First-principles data

Sc2RuIr (110) surface [Fm-3m], 9.0-Å-thick slab by DFT-PBEsol -> specific surface energy 2.26 J m-2
Mg2Pb3S3Se2 [R3m] by hybrid DFT (HSE06) -> a 4.054 Å, lattice constant c 50.63 Å, crystal density 6.389 g/cc, average nearest-neighbor distance 2.825 Å, smallest interatomic separation 2.711 Å
rock salt tin telluride [Fm-3m], point defect Ni(Sn), substitution level 1/16 by DFT (r2SCAN) -> energy of substitution 1.34 eV
W3AgRh8 [P1], far pair by optB86b-vdW (remark: doubtful: the average over energy may be far from the value at the Fermi level itself, and can even change the other way) -> density of electronic states g(E) within roughly 0.4 eV on either side of the Fermi level 0.722 states/eV per atom
Fe5CoNi4 [P4/m], (101) surface, 8.9 Å film by DFT (r2SCAN) -> average nearest-neighbor distance 2.408 Å, film thickness measured between the outermost atomic centers 7.989 Å, smallest interatomic separation 2.356 Å
K3ReH6 (110) surface [Fm-3m], 9.0-Å-thick slab by DFT-PBEsol -> specific surface energy 0.35 J m-2
SnGeSi4 [P3m1], In substituting for Ge (next to 1 Ge and 3 Si), 1 in 6 by optB86b-vdW (remark: doubtful: it includes the strain energy of another functional's geometry) -> energy of substitution 0.46 eV
Ta2Co3Si (10-10) surface [P6_3/mmc], 12.5-Å-thick slab by HISS (remark: doubtful: it includes the strain energy of another functional's geometry) -> specific surface energy 3.43 J m-2
InGa3N2As2 [Pm], point defect Se(As) (next to 3 Ga and 1 In), substitution level 1/8 by DFT (r2SCAN) -> density of electronic states g(E) within roughly 0.4 eV on either side of the Fermi level 0.068 states/eV per atom
Sc4Zr [I4/m] by DFT-PBEsol -> ΔE_f 0.02 eV per atom
WN2 (tungsten dinitride) [P6_422] by DFT (r2SCAN) -> mean atomic volume 20.7 Å³ per atom [expt.: WN2 (R-3m): volume 13.18 Å³/atom (diffraction)]
Mg2Pd3Sn2 [R3m], Ag substituting for Pd (site 2 of 3), 1 in 12 by SG4 (remark: doubtful: it includes the strain energy of another functional's geometry) -> energy of substitution 1.30 eV
K2CuO2 (110) surface [I4/mmm], 10.9-Å-thick slab by DFT (r2SCAN) -> average nearest-neighbor distance 2.107 Å, film thickness measured between the outermost atomic centers 8.266 Å, smallest interatomic separation 1.718 Å
MgRuGa2 [P2_1/c] by DFT (LDA) -> density of electronic states g(E) within roughly 0.4 eV on either side of the Fermi level 0.417 states/eV per atom
W5Ag [Cmmm] by EAM (force field) -> arithmetic mean of the Voigt and Reuss shear moduli 124.2 GPa, polycrystalline Young's modulus (Hill) 320.6 GPa, Voigt-Reuss-Hill Poisson ratio ν_VRH 0.290, polycrystalline P-wave velocity 4.931 km s⁻¹, polycrystalline transverse sound velocity 2.681 km s⁻¹, Debye temperature from elastic constants 350.1 K
FeCo7 [P-6m2] by DFT-PBEsol -> polycrystalline transverse sound velocity 3.212 km s⁻¹, Debye temperature from elastic constants 489.4 K
Lu2Sc2CS3 [Cmmm] by DFT-PBEsol -> density of electronic states g(E) within roughly 0.4 eV on either side of the Fermi level 0.293 states/eV per atom, E_mix (ref. Sc4CS3 and Lu4CS3, both Cmmm) 25.25 meV atom⁻¹
ZrRu2Si2, thin film exposing the (100) face, slab thickness of about 8 Å, surface indexed in the ordered cell by DFT (r2SCAN) -> density of electronic states g(E) within roughly 0.2 eV on either side of the Fermi level 0.553 states/eV per atom
CuZrF6 (copper(II) hexafluorozirconate) [C2/m] by DFT-PBEsol -> magnetization M 0.12 Bohr magnetons per atom
PtAg3HgCu3 [Pmmm] by SevenNet-0 (machine-learned potential) -> arithmetic mean of the Voigt and Reuss shear moduli 24.87 GPa, polycrystalline Young's modulus (Hill) 69.43 GPa, maximum zone-centre vibrational frequency of the computational cell 173.3 cm⁻¹, Voigt-Reuss-Hill Poisson ratio ν_VRH 0.396, polycrystalline P-wave velocity 3.499 km s⁻¹, polycrystalline transverse sound velocity 1.453 km s⁻¹
Ag2HgI4 [I-42m], (101) surface, 22.6 Å film by r2SCAN+SOC (remark: doubtful: it includes the strain energy of another functional's geometry) -> specific surface energy 0.10 J m-2
La8Bi2As3PTe2 [C2/m] by PET-OMAD-S (machine-learned potential) -> polycrystalline transverse sound velocity 1.746 km s⁻¹, Debye temperature from elastic constants 185.5 K
Cs2NaVO4 (010) surface [P2_1/m], 12.3-Å-thick slab by DFT-PBEsol -> ionisation energy 5.18 eV
Bi3O4Br [P4/mmm], point defect Pb(Bi) (8-fold site), substitution level 1/12 by DFT (r2SCAN) -> a 3.946 Å, lattice constant c 9.356 Å, mean dopant–neighbour distance over the 8 closest atoms 2.469 Å, ΔV/V (per-atom volumes) -0.060 %
IrCo14Ni [P4/mmm], point defect Ga(Co) (site 5 of 5), substitution level 1/28 by DFT-PBEsol -> density of electronic states g(E) within roughly 0.4 eV on either side of the Fermi level 1.208 states/eV per atom, electron spin polarization in an energy window around E_F -48.21 %, largest on-site spin moment 1.745 μ_B
Pt3Ni5 [C2/m], Au substituting for Ni (next to 9 Ni and 3 Pt), 1 in 15 by hybrid DFT (HSE06) (remark: doubtful: the cells may be in different spin or electronic states, so their differences needn't come from the stated change) -> density of electronic states g(E) within roughly 0.4 eV on either side of the Fermi level 0.251 states/eV per atom, electron spin polarization in an energy window around E_F 4.71 %, net spin magnetic moment per cell 16.99 μ_B, largest on-site spin moment 1.275 μ_B
Ba2ScBiO6 [R-3], neutral point defect v(Ba), relative to the pure elements, supercell of 30 atoms by optPBE-vdW (remark: doubtful: it includes the strain energy of another functional's geometry) -> formation enthalpy 9.27 eV
CuIn2AsS2 (100) surface [I-4m2], 6.1-Å-thick slab by DFT-PBEsol -> specific surface energy 0.57 J m-2
Pt4TiSi3 [Cmm2] by DFT (LDA) (remark: doubtful: the cells may differ in a second way, such as a distortion that only some of them made, so their differences needn't come from the stated change) -> density of electronic states g(E) within roughly 0.4 eV on either side of the Fermi level 0.468 states/eV per atom
MoNi2Si3 [R3m], point defect Nb(Mo), substitution level 1/4 by DFT (r2SCAN) -> energy of substitution -0.95 eV
CoAuIn [P3m1] by DFT-PBEsol -> calculated band gap E_g 0.00 eV
Co2Pt [I4/mmm] by HISS -> density of electronic states g(E) within roughly 0.2 eV on either side of the Fermi level 0.374 states/eV per atom, electron spin polarization in an energy window around E_F -44.24 %, largest on-site spin moment 2.088 μ_B